Computed values

NiMgO₂ [C2/m]
functional: r2SCAN meta-GGA
remark: not the ground state
calculated electronic band gap: 2.50 eV

ideal β-cristobalite silica, +2.4% axial strain in the [001] direction
functional: PBE+D3(BJ)
remark: doubtful
direction-averaged hole mass m_h (harmonic mean): 1.411 m₀

GaAl₂N₃ [P3m1]
functional: HSEsol
calculated electronic band gap: 4.40 eV
experiment: GaAl2N3 (alloy, P63mc): band gap = 4.87 eV (film, optical transmittance and reflectance)

SnCdS₂ [P4mm], 2 GPa
functional: rev-vdW-DF2
ΔV/V_0: -8.086 %

GaCa₃ [Fm3̄m], 2 GPa
functional: DFT-LDA
N(E) within ~0.2 eV of E_F: 0.725 states/eV per atom
average Fermi velocity: 3.638 10⁵ m/s

ordered Nb₀.₅Ta₀.₅W [P2/m], -2.4% biaxial strain parallel to (001)
functional: DFT (PBE)
remark: doubtful
E(ε) − E(0): 18.84 meV per atom

orthorhombic zinc silicon nitride [Pna2₁]
functional: mBJ
direction-averaged hole mass m_h (harmonic mean): 1.394 m₀

InCaAs [P6₃/mmc]
functional: DFT (PBEsol)
softest optical mode frequency at q = 0 (negative if unstable): 35.14 cm^-1

B2 AuY [Pm3̄m]
functional: CHGNet 0.3.0 (machine-learned potential)
shear modulus (VRH average): 7.59 GPa
Hill-averaged Young's modulus: 22.04 GPa
elastic stiffness coefficient c11: 90.30 GPa
elastic stiffness coefficient c12: 70.13 GPa
elastic stiffness coefficient c44: 6.26 GPa
VRH Poisson's ratio: 0.452

WSnO₅ [Pm], +1.5% biaxial strain parallel to (010)
functional: DFT (PBE)
E(ε) − E(0): 4.815 meV per atom
average of the two in-plane principal stresses (tension taken as positive): 3.740 GPa

SnBaS₂ [P2₁/c], -1% axial strain in the [010] direction
functional: r2SCAN meta-GGA
remark: without LO-TO splitting
top zone-centre optical mode: 292 cm^-1

rock-salt zirconium nitride [Fm3̄m]
functional: r2SCAN meta-GGA
remark: doubtful: it includes the strain energy of another functional's geometry
formation energy: -1.95 eV per atom
experiment: formation enthalpy = -368.4 kJ/mol (298 K)

MnFe3Co4 [Cm], +2.4% biaxial strain in the (001) plane
functional: DFT (PBEsol)
calculated electronic band gap: 0.00 eV

PbGeSi₁₄ [P4̄2m]
functional: SCAN
remark: doubtful: it includes the strain energy of another functional's geometry
formation energy: 0.08 eV per atom

CuPt₂LiO₆ [R32]
functional: DFT (PBE)
remark: doubtful
N(E) within ~0.2 eV of E_F: 0.625 states/eV per atom
maximum local spin moment: 0.429 μB

thortveitite-type Mg2As2O7 [C2/m], -0.8% uniaxial strain along [100]
functional: DFT (PBEsol)
maximum first-shell bond length around magnesium: 2.151 angstrom
strain averaged over the two transverse directions: 0.257 %

CdCl2, sheet
functional: SCAN
formation energy: -1.32 eV per atom

CrW₂N₃ [P6̄m2], 4 GPa
functional: DFT-LDA
volume per atom: 9.2 Å3/atom

L12-ordered AgCu₃
functional: r2SCAN meta-GGA
volume per atom: 13.0 Å3/atom

GaAl2PAs2 [P3m1], -1% uniaxial strain along [0001]
functional: DFT (PBEsol)
softest optical mode frequency at q = 0 (negative if unstable): 59.56 cm^-1
⟨ε_∞⟩: 10.26
isotropically averaged refractive index n(λ → ∞): 3.203

skutterudite iron triantimonide, sheared by +4.5% between the [110] and [001] axes
functional: DFT (PBEsol)
net magnetic moment μ: 0.24 μ_B/atom

YLuPBi [R3m]
functional: DFT (PBE)
volume per atom: 26.0 Å3/atom

Pt₃Sb [I4/mmm], sheared by +0.75% between the [100] and [001] axes
functional: DFT (PBEsol)
E(ε) − E(0): 0.168 meV per atom
tangential stress: 0.418 GPa

Ni₉PtFe₂ [P4/mmm], +4.5% biaxial strain parallel to (100)
functional: PW91
calculated electronic band gap: 0.00 eV